First-principles data

crystal; symmetry; case; functional; remark; electron affinity [eV]; lab value
(11-20)-oriented wurtzite HgS surface; -; 4.2 Å thick; DFT-PBEsol; -; 4.1; -
(100)-oriented Zn3SSe2 surface; Cmc21; 17.6 Å thick; rSCAN; -; 3.7; -
wurtzite GaAs; P63mc; (11-20) surface, 8.0 Å film; DFT (LDA); -; 4.1; GaAs (cubic, F-43m): electron affinity 4.07 eV
ordered GeS0.5Se0.5; P21/m; two-dimensional crystal, thickness of 3 layers; rev-vdW-DF2; -; 3.8; -
zinc-blende InSb; F-43m; (110) surface, 9.4 Å film; DFT (LDA); -; 4.2; electron affinity 4.59 eV (single crystal, (110) face, photoelectric threshold minus gap)
ordered In0.5Ga0.5As; -; slab cut parallel to the (100) plane, thickness ≈ 12 Å, indexed as {11-20} in the underlying hexagonal cell, N substituted for the outermost As; DFT-PBEsol; -; 4.3; -
ordered InSe0.5S0.5; P3m1; two-dimensional crystal, 1L; revPBE+D3(BJ); doubtful; 4.4; -
(110)-oriented chalcopyrite CuGaSe2 surface; -; 4.0 Å thick; DFT-PBEsol; -; 3.7; CuGaSe2 (I-42d): electron affinity 4 eV
AlAs; Pa-3; (001) surface, 3.5 Å film; DFT (LDA); -; 4.0; AlAs (zincblende, F-43m): electron affinity 3.5 eV (298 K)
BN; P-6m2; two-dimensional crystal, thickness of 2 layers; DFT (LDA); doubtful; 1.8; BN (cubic, F-43m): electron affinity -0.3 eV
Sn2S3Se; P21/m; sheet, 2 layers; DFT (LDA); -; 5.5; -
(010)-oriented NbVO5 surface; Cm; 7.4 Å thick; DFT-PBE; -; 5.1; -
MoSSe; P63mc; two-dimensional crystal, 1L; AM05; doubtful; 3.5; -
(11-20)-oriented Ga2S3 surface; R-3; 12.4 Å thick; DFT-PBE; doubtful: the cells may differ in a second way, such as a distortion that only some of them made, so their differences needn't come from the stated change; 4.7; -
Sb2AsS2; C2/m; (110) surface, 3.7 Å film; DFT-r2SCAN; -; 4.9; -
As2Se3; P21/c; two-dimensional crystal, 1L; DFT (LDA); -; 4.1; -
GeSiO4; P-421m; (100) surface, 6.5 Å film; DFT-r2SCAN; -; 5.4; -
(100)-oriented ordered In0.5Ga0.5Sb surface; Pmn21; 4.5 Å thick; DFT-PBEsol; -; 3.9; -
(0001)-oriented rhombohedral LaOF surface; R-3m; 13.4 Å thick; PBEsol+D3(BJ); -; 1.5; -
(100)-oriented In3P2As surface; I-4m2; 6.3 Å thick; DFT-PBEsol; -; 4.7; -
3R-MoTe2; -; two-dimensional crystal, thickness of 2 layers; HSE06@PBE; doubtful; 3.4; MoTe2 (P63/mmc): electron affinity 4.14 eV (film, 5.6 nm, UPS valence edge combined with the Tauc gap)
GaSb; -; slab cut parallel to the (110) plane, ~11 Å thick, outermost Sb replaced by As; HSE06@PBE; -; 4.1; -
SiO2; -; slab cut parallel to the (110) plane, thickness: approx. 12 Å; PBE0@PBE; -; 3.0; -
ordered In0.5Ga0.5Se; P63mc; two-dimensional crystal, thickness of 3 layers; DFT (LDA); doubtful; 5.3; -